Calculated properties

We ran DFT-r2SCAN on PdB in P-3 and found that its energy of formation is -0.02 eV per atom.
We ran r2SCAN+rVV10 on KNbSe2 in P63/mmc and found that its volume is 22.6 Å³ per atom. In experiments on it, the volume is 22.34 Å³/atom (diffraction).